r2SCAN meta-GGA gives LiNdS2 (Cm) (remark: 4f levels left out) a calculated band gap of 0.50 eV.
HSE06 hybrid DFT gives LuBi(BO3)2 (P21/m) a calculated band gap of 4.90 eV.
HSE06 hybrid DFT predicts that Ba2 F6 Mg1 (I4/mmm) has a calculated band gap of 9.00 eV.
DD-r²SCANH gives geikielite (MgTiO3) (R-3) a calculated band gap of 6.18 eV. In the lab, it shows a band gap of 3.7 eV (298 K).
HSE06 hybrid DFT gives Ir1 La1 Si1 (P213) a calculated band gap of 0.00 eV. In experiments on it, the band gap is 0 eV (Ir1 La1 Si1 (ZrOS) type, a metal, no gap).
HSE06+D3 predicts that Cl5 I1 Sr3 (R3m) has a calculated band gap of 5.70 eV.
r²SCANh predicts that Mg4 O8 Si1 Ti1 (Pmn21) has a calculated band gap of 6.13 eV.
HSE06 hybrid DFT predicts that K2 O3 Ti1 (Cmcm) has a calculated band gap of 5.28 eV.
HSE06 hybrid DFT predicts that Hf1 Pb1 S4 Tl2 (C2/c) has a calculated band gap of 1.36 eV.
r2SCAN meta-GGA predicts that inverse Heusler Mn2CoSi (F-43m) has a calculated band gap of 0.00 eV.
r²SCAN+U gives triclinic perovskite BiNiO3 a calculated band gap of 0.89 eV. As measured, it has a band gap of 1.1 eV (triclinic distorted perovskite, powder, soft X-ray emission and absorption).
r2SCAN meta-GGA predicts that Ba2 Fe1 O6 Ti1 (R3m) has a calculated band gap of 1.11 eV.